Simulation summary

Pb<sub>3</sub>Si<sub>13</sub> in R3m, no. 160, [0001] axis strained uniaxially by +1.5% by GGA-PBEsol → calculated band gap 0.00 eV
IrFe<sub>3</sub>N in Pm-3m, no. 221 by vdW-DF-C09 → calculated band gap 0.00 eV
Rb4MoS4 in P-43m, +2.4% shear strain between [110] and [001] by rSCAN → magnetic moment 0.22 μB/atom
PdMnSeS<sub>3</sub> in Cm, no. 8, [010] axis strained uniaxially by -0.8% by rev-vdW-DF2 → volume 17.9 Å³/atom
AgCaAs in P6<sub>3</sub>mc, no. 186 by SevenNet-l3i5 (machine-learned potential) → volume 22.6 Å³/atom [experiment: AgCaAs (P-62m): volume 21.32 Å³/atom (diffraction)]
Rh2AuGe in Fm-3m by PBEsol+DMFT → largest lasting moment of a d shell in the paramagnet 0.063 μB, largest instantaneous moment of a d shell 1.192 μB, mass enhancement of the quasiparticles 1.141
C3H20N4Te10 in Fmm2 by HSE06+D3 → calculated band gap 1.12 eV
EuFCl in P4/nmm, no. 129 by r²SCANh → largest spin moment on one atom 6.624 μB
FePd2Co2Pt4 in Cm by BEEF-vdW → density of states within about 0.2 eV of the Fermi level 0.904 states/eV per atom, spin polarisation near the Fermi level -43.38 %, largest spin moment on one atom 3.077 μB
Co<sub>2</sub>Sc<sub>2</sub>Mg<sub>3</sub> in C2/m, no. 12, [001] axis strained uniaxially by -0.8% by OFR2 → density of states within about 0.2 eV of the Fermi level 0.644 states/eV per atom
GaNi<sub>3</sub>Ca<sub>2</sub> in R-3m, no. 166 by r²SCAN+rVV10 → formation energy -0.27 eV/atom
Pb<sub>2</sub>AlCo<sub>2</sub> in P-3m1, no. 164 by HSE → volume 18.5 Å³/atom
Cu<sub>3</sub>Pd<sub>2</sub>Co<sub>2</sub> in Imm2, no. 44 by PET-OMat-S (machine-learned potential) (remark: without LO-TO splitting) → highest zone-center phonon 236 cm-1
thoreaulite (SnTa<sub>2</sub>O<sub>6</sub>), -1.5% isotropic strain within the (010) plane by HSE → volume 12.8 Å³/atom [experiment: unstrained SnTa2O6 (Cc): volume 12.85 Å³/atom (diffraction)]
Ba4Ge in I4/m by GGA-PBEsol → formation energy -0.28 eV/atom
HgWO4 in C2/c by GGA-PBEsol → formation energy -1.57 eV/atom [experiment: formation enthalpy -937 kJ/mol (298 K)]
Rh<sub>6</sub>MnTa in P4/mmm, no. 123 by LDA (remark: doubtful: it includes the strain energy of another functional's geometry) → formation energy -0.30 eV/atom
Cu<sub>3</sub>BrI<sub>2</sub> in Imm2, no. 44 by GGA-PBEsol → calculated smallest direct gap 0.894 eV
TiHfBiKO<sub>6</sub> in F-43m, no. 216 by DD-r²SCANH → calculated band gap 2.63 eV
NiMoCl6 in R-3 by PBEsol+SOC → density of states within about 0.2 eV of the Fermi level 0.482 states/eV per atom, largest spin moment on one atom 1.293 μB, largest orbital moment on one atom, in size 0.113 μB
zinc monoselenide in Fm-3m, no. 225, P = 8 GPa by HSE → density of states within about 0.2 eV of the Fermi level 0.134 states/eV per atom
Gd2S3-type yttrium sesquioxide in Pnma, no. 62, +1.6% isotropic strain within the (001) plane by r²SCAN → volume 13.0 Å³/atom [experiment: unstrained Y2O3 (Ia-3): volume 15.07 Å³/atom (298 K, diffraction)]
In<sub>4</sub>AgI<sub>5</sub> in R-3m, no. 166 by r²SCAN → elastic Debye temperature 83.30 K
Re<sub>2</sub>W<sub>2</sub>S<sub>5</sub>Te<sub>3</sub> in P3m1, no. 156, +1% isotropic strain within the (0001) plane by r²SCAN+D3(BJ) → volume 20.3 Å³/atom
stannous sulfide in P2<sub>1</sub>/m, no. 11 by M06-SX → calculated smallest direct gap 1.632 eV, hole mass (harmonic mean over directions) 0.195 m_e [experiment: SnS (orthorhombic, Pnma): smallest direct gap 1.3 eV (approximate), hole mass 0.95 m_e (density-of-states)]
BaHfP2 in R-3m by SCAN+rVV10 → volume 24.1 Å³/atom
AlGa<sub>2</sub>Sb<sub>2</sub>P in Imm2, no. 44 by r²SCAN+D4 → formation energy -0.31 eV/atom
PbZn5Se6 in P3m1 by SevenNet-0 (machine-learned potential) → volume 25.7 Å³/atom
InAu<sub>3</sub>Sb<sub>2</sub> in Cmcm, no. 63, [100] axis strained uniaxially by -1% by GGA-PBEsol → reflectance at 589 nm 78.25 %, refractive index at 589 nm 1.770, extinction coefficient at 589 nm 4.988, refractive index at 193 nm 0.961, extinction coefficient at 193 nm 1.866
V2CaBaO7 in C2 by GGA-PBEsol (remark: doubtful) → hole mass (harmonic mean over directions) 3.930 m_e
Ni<sub>3</sub>Ru<sub>3</sub>Ge<sub>2</sub>Si<sub>2</sub> in Cm, no. 8, +0.5% isotropic strain within the (010) plane by r²SCAN → lattice constant a 12.46 Å, lattice constant b 3.819 Å, lattice constant c 6.956 Å, density 8.195 g/cm³, mean distance to the nearest neighbour 2.358 Å, shortest distance from Ru to its first shell of neighbours 2.392 Å
Ni<sub>3</sub>IrHf<sub>4</sub> in R-3m, no. 166 by GGA-PBEsol → density of states within about 0.2 eV of the Fermi level 0.929 states/eV per atom